Computed values

[HSE06 hybrid DFT] tetragonal NbO4Sc [P-4m2, #115]: calculated minimum direct band gap = 3.612 eV; vs experiment: NbO4Sc (monoclinic wolframite-type, P2/c): band gap = 4.8 eV (powder, UV-vis diffuse reflectance)
[mBJ] trigonal Cu2O4ScY [P-3m1, #164], (0001)-plane biaxial strain: -2.4%: calculated minimum direct band gap = 2.538 eV
[HSE06 hybrid DFT] monoclinic Ca4SeSr2Te5 [C2/m, #12], +2% uniaxial deformation along [010], cell otherwise fixed: calculated minimum direct band gap = 2.989 eV, hole effective mass (harmonic mean over directions) = 0.368 m0, ΔE vs. the undeformed cell = 2.648 meV per atom, stress along the uniaxial loading direction (positive for tension) = 1.325 GPa
[TASK] half-Heusler BiNiY, (001)-plane biaxial strain: +2%, cell clamped out of plane: calculated minimum direct band gap = 0.698 eV
[HSE06 hybrid DFT] triclinic Ag2CdGa2S8Zn3 [P1, #1], pressure: 8 GPa: calculated minimum direct band gap = 3.008 eV
[SCAN+rVV10] CSi3 [P-4m2]: calculated minimum direct band gap = 0.270 eV
[HSE06 hybrid DFT] orthorhombic MgPb3S4 [Cmmm, #65]: calculated minimum direct band gap = 0.783 eV, median energy of optical transitions = 4.260 eV
[r2SCANh] trigonal Hg3Mg3Se4Te2 [P3m1, #156]: calculated minimum direct band gap = 0.529 eV
[rVV10] monoclinic Br8C10N2 [P21/c, #14], pressure: 2 GPa: calculated minimum direct band gap = 2.060 eV
[DFT (PBEsol)] K5Br4I [C2/m]: calculated minimum direct band gap = 3.865 eV
[HSE06 hybrid DFT] orthorhombic Al2CdO4 [Imma, #74]: calculated minimum direct band gap = 3.884 eV, hole effective mass (harmonic mean over directions) = 1.080 m0
[HSE06+D3] C2H6Mg [P21/c]: calculated minimum direct band gap = 4.894 eV
[HSE06 hybrid DFT] orthorhombic InS6Y3 [Cmc21, #36]: calculated minimum direct band gap = 3.254 eV
[r2SCAN+rVV10] monoclinic C9H4ClN3S2 [P21/c, #14]: calculated minimum direct band gap = 1.927 eV
[HSE06 hybrid DFT] orthorhombic Cu2SnTe3 [Imm2, #44] (remark: doubtful): calculated minimum direct band gap = 0.294 eV
[ωB97X] monoclinic AlLaO9Y4 [Cm, #8]: calculated minimum direct band gap = 10.37 eV
[r2SCAN meta-GGA] rhombohedral CdPb2SnTe4 [R3m, #160]: calculated minimum direct band gap = 0.857 eV
[evGW0@r2SCAN] monoclinic BiS2 [C2/m, #12], +1.6% axial strain in the [001] direction: calculated minimum direct band gap = 1.881 eV
[DFT (PBEsol)] monoclinic Pb4SSe2Te [C2/m, #12], (001)-plane biaxial strain: +1.5%: calculated minimum direct band gap = 0.356 eV
[EV93] Fr8HfZrTe8 [Amm2]: calculated minimum direct band gap = 2.387 eV
[DD-RSH-CAM] triclinic C10H10Cl2HgN6O2 [P-1, #2], pressure: 0.5 GPa: calculated minimum direct band gap = 5.815 eV
[DFT (PBEsol)] monoclinic AgO2Pt [P2/m, #10]: calculated minimum direct band gap = 0.728 eV
[GW (G₀W₀@r2SCAN)] trigonal ordered Hg0.25Zn0.75S [P3m1, #156], (0001)-plane biaxial strain: -2%: calculated minimum direct band gap = 1.839 eV
[mBJ] γ-TeO2 [P212121], +2% uniaxial strain along [001]: calculated minimum direct band gap = 4.353 eV; vs experiment: unstrained TeO2 (alpha-TeO2 (paratellurite), P41212): smallest direct gap = 3.79 eV (powder, diffuse reflectance spectroscopy)
[DFT-LDA] rhombohedral AgAsI6Li2 [R-3, #148]: calculated minimum direct band gap = 1.886 eV
[r2SCAN meta-GGA] tellurobismuthite (Bi2Te3), +2.4% uniaxial deformation along [0001], cell otherwise fixed: calculated minimum direct band gap = 0.830 eV; vs experiment: unstrained Bi2Te3 (R-3m): smallest direct gap = 0.18 eV
[B3LYP] CH6F6N3As [R-3m]: calculated minimum direct band gap = 5.340 eV
[optPBE-vdW] brookite (O2Ti), under +1.8% shear between [001] and [100]: calculated minimum direct band gap = 2.284 eV; vs experiment: unstrained O2Ti (brookite, Pbca): band gap = 3.0 eV
[evGW0@r2SCAN] monoclinic AlGeLiO6Si [P2, #3], (010)-plane biaxial strain: +0.5%: calculated minimum direct band gap = 8.125 eV
[HSEsol+SOC] orthorhombic C4H10NO5Re [Pca21, #29]: calculated minimum direct band gap = 5.297 eV
[HSE06 hybrid DFT] CeNF [R-3m]: calculated minimum direct band gap = 2.260 eV, hole effective mass (harmonic mean over directions) = 1.205 m0, G_Hill = 62.44 GPa, Young's modulus E in the Hill approximation = 161.7 GPa, C11 = 218.8 GPa, C12 = 93.70 GPa
[GW (G₀W₀@HSE06)] trigonal Ge2SbScTe5 [P3m1, #156], pressure: 1 GPa (remark: doubtful): calculated minimum direct band gap = 0.587 eV